- Ga3In3P4As2 in Cm, No. 8: PET-OMAD-S (machine-learned potential) shear modulus (Hill average) 33.06 GPa, Young's modulus (Hill average) 84.84 GPa
- AlGa2N3 in P3m1, No. 156, uniaxially strained by +1.5% along [11-20]: GW (G0W0 from PBEsol) calculated smallest direct gap 3.724 eV; vs measured: AlGa2N3 (alloy, P63mc): band gap = 4.09 eV (film, photoluminescence peak)
- Ni5PtFeMn in Amm2, No. 38: GGA-PBEsol net magnetic moment 1.20 μB/atom
- HgNSe3 in C2/m, No. 12: PBE+D3(BJ) lattice constant a 6.146 Å, lattice constant b 10.73 Å, lattice constant c 6.740 Å, density 6.991 g/cm³, mean distance to the nearest neighbour 2.055 Å, β of the conventional cell 105.3 °
- MoSeTe in P-3m1, No. 164, +3% (0001) biaxial strain, out-of-plane dimension fixed: HSE06@PBE calculated band gap 0.78 eV
- BiPd2As in P-6m2, No. 187: GGA-PBE lowest optical phonon at the zone centre (negative if imaginary) 76.13 cm⁻¹
- zinc-blende CdS in F-43m: LDA shear modulus (Hill average) 18.64 GPa, Young's modulus (Hill average) 51.81 GPa, elastic constant C11 91.58 GPa, elastic constant C12 71.93 GPa, elastic constant C44 28.57 GPa; vs measured: CdS (P63mc): shear modulus = 15 GPa, Young's modulus = 42 GPa
- Ni2PdCo3Fe2 in Pmm2, No. 25, [001]–[010] shear strain: +2.4%: GGA-PBE mean distance to the nearest neighbour 2.488 Å, shortest distance from Co to its first shell of neighbours 2.456 Å, longest distance from Co to its first shell of neighbours 2.649 Å
- cubic Laves phase Ir2Sr: PET-OMat-S (machine-learned potential) (remark: without LO-TO splitting) highest zone-center phonon frequency 175 cm-1
- Zn2ZrGe in P4/mmm, No. 123: GGA-PBE calculated band gap 0.00 eV
- beta-Si3N4, uniaxially strained by -1.5% along [0001]: SevenNet-l3i5 (machine-learned potential) volume 10.5 Å³/atom; vs measured: unstrained Si3N4 (P63/m): volume = 10.39 Å³/atom (200 K, diffraction)
- trigonal Se in P3221: r2SCAN+D3(BJ) hole mass (harmonic mean over directions) 0.365 m_e; vs measured: hole mass = 1.4 m_e (trigonal, density-of-states)